First-principles data

When CaHfN<sub>2</sub> [I4<sub>1</sub>/amd] is calculated with r2SCAN meta-GGA, the atomic volume is 13 Å^3/atom.
We ran r2SCAN+rVV10 on ordered AgIn<sub>0.5</sub>Al<sub>0.5</sub>Te<sub>2</sub> [I-4] and found that its atomic volume is 32 Å^3/atom.
When VRh [Cmmm] is calculated with r2SCAN meta-GGA, the atomic volume is 13 Å^3/atom. Experiment gives VRh (P4/mmm) a volume of 13.58 Å³/atom (diffraction).
We ran r2SCAN meta-GGA on Hf3FeCo8 [R-3m] and found that its atomic volume is 13 Å^3/atom.
When Ba<sub>3</sub>IrAu [P2<sub>1</sub>/m] is calculated with r2SCAN meta-GGA, the atomic volume is 37 Å^3/atom.
We ran r2SCAN+rVV10 on HfCuSi2 [P4/nmm] and found that its atomic volume is 15 Å^3/atom.
When PtGe<sub>2</sub> [Pnnm] is calculated with DFT (PBEsol), the atomic volume is 17 Å^3/atom. In the lab, it shows a volume of 17.39 Å³/atom (diffraction).
We ran DFT (PBEsol) on Sc<sub>5</sub>SiS<sub>4</sub> [I4/m] and found that its atomic volume is 18 Å^3/atom.
When Pd2Sb [I4/mmm] is calculated with r2SCAN meta-GGA, the atomic volume is 17 Å^3/atom.
When Rb<sub>2</sub>Sn<sub>2</sub>Te<sub>3</sub> [C2/c] is calculated with r2SCAN+rVV10, the atomic volume is 39 Å^3/atom.
When YCo<sub>2</sub>Si<sub>2</sub> [I4/mmm] is calculated with r2SCAN meta-GGA, the atomic volume is 14 Å^3/atom.
We ran HSE06 hybrid DFT on HfSnO<sub>4</sub> [Cmmm] and found that its atomic volume is 12 Å^3/atom.